DFT results

crystal, symmetry, system, functional, remark, Néel temperature from HSE06 energy mapping [K], experiment
farringtonite-type Co3(PO4)2, P21/c, transition: Néel, "HSE06 fit to orders, Monte Carlo", -, 21, Néel temperature 31.5 K (magnetic susceptibility)
Sr3Fe2O5, Immm, transition: Néel, "HSE06 fit to orders, Monte Carlo", -, 206, -
Ac1 Fe1 O3, Pm-3m, -, "HSE06 fit to orders, Monte Carlo", "classical, and 962 K with the quantum factor", 687, -
Fe1 O5 Sb1 Sr1, C2/c, -, "HSE06 fit to orders, Monte Carlo", "classical, and 58 K with the quantum factor", 41, -
Fe1 O3 Tl1, Pnma, -, "HSE06 fit to orders, Monte Carlo", "classical, and 593 K with the quantum factor", 424, Néel temperature 560 K (by magnetic measurements)
t-LiFeO2, Pna21, transition: Néel, "HSE06 fit to orders, Monte Carlo", -, 610, "LiFeO2 (γ (Q_I), tetragonal, ordered, I41/amd): Néel temperature 315 K"
Na2 Ni3 O5, P-1, -, "HSE06 fit to orders, Monte Carlo", "classical, and 168 K with the quantum factor", 77, -
Gd1 O4 V1, I41/amd, transition: Néel, "HSE06 fit to orders, Monte Carlo", -, 2, Néel temperature 2.49 K